DFT results

| formula | symmetry | case | theory | remark | volume [Å³ per atom] | observed |
|---|---|---|---|---|---|---|
| rhombohedral molybdenum(IV) sulfide | - | +1% uniaxial strain along [1-100] | HSE06+D3 | - | 17.7 | unstrained MoS2 (R3m): volume = 17.68 Å³/atom (diffraction) |
| ordered Zn0.5Hg0.5S | Pmn21, orthorhombic | +0.75% biaxial strain in the (001) plane | HSE06 hybrid DFT | - | 24.0 | - |
| MoPtNi2 | Pmm2, orthorhombic | - | r2SCAN+rVV10 | - | 12.8 | - |
| ZrNi2Si2 | I4/mmm | -2.25% biaxial strain in the (110) plane | GAM | - | 12.6 | unstrained ZrNi2Si2 (I4/mmm): volume = 13.61 Å³/atom (diffraction) |
| CaIn2Se4 | I422, tetragonal | - | optB88-vdW | - | 28.4 | - |
| SrGa4 | Fmmm, orthorhombic | - | BEEF-vdW | - | 22.3 | SrGa4 (I4/mmm): volume = 21.22 Å³/atom (120 K, diffraction) |
| Sr3Y4O9 | R3, rhombohedral | - | r2SCAN meta-GGA | - | 16.1 | - |
| Mg4ZnS4Te | I-4, tetragonal | - | mBEEF | - | 23.9 | - |
| HfSb2 (hafnium diantimonide) | I4/mcm, tetragonal | - | DFT (PBEsol) | - | 23.1 | HfSb2 (Pnnm): volume = 24.00 Å³/atom (diffraction) |
| La6Cu3Ni | Amm2 | - | r2SCAN meta-GGA | - | 26.8 | - |
| Y3GeTe2 | C2/m, monoclinic | - | HSE06 hybrid DFT | - | 28.0 | - |
| BaPdAgSnGe | Imm2, orthorhombic | - | HSE06 hybrid DFT | - | 24.0 | - |
| Cr2Ta2C3 | C2/m, monoclinic | +2% biaxial strain in the (010) plane | DFT (PBEsol) | - | 11.0 | - |
| GaAlS3 | Cc, monoclinic | - | r2SCAN meta-GGA | - | 22.0 | - |
| RhIn2 | I4/mcm | - | r2SCAN meta-GGA | doubtful | 21.1 | - |
| SiC (carborundum) | Imm2, orthorhombic | +0.75% biaxial strain in the (010) plane | r2SCAN meta-GGA | - | 11.0 | unstrained SiC (27-layer polytype, R3m): volume = 10.34 Å³/atom (diffraction) |
| BaMgS2 | Cmcm, orthorhombic | - | HSE06 hybrid DFT | - | 26.2 | - |
| PbCdSSe | P63mc, hexagonal | at 1 GPa | rVV10 | - | 28.7 | - |
| TaMoSi | Fmmm, orthorhombic | - | HISS | - | 15.0 | - |
| Rh2Pd3 | I4/mmm, tetragonal | - | SOGGA | - | 14.0 | - |
| CdO (cadmium monoxide) | R3m, rhombohedral | -1% uniaxial strain along [0001] | r2SCAN meta-GGA | - | 16.3 | unstrained CdO (Fm-3m): volume = 12.94 Å³/atom (diffraction) |
| SrAuZn2Ge | I4mm, tetragonal | - | AM05 | - | 20.1 | - |
| TiNbC2 | Pmm2, orthorhombic | - | DFT-LDA | - | 10.8 | - |
| Sc3Os2Au | P4/mmm, tetragonal | - | SCAN+rVV10 | - | 16.9 | - |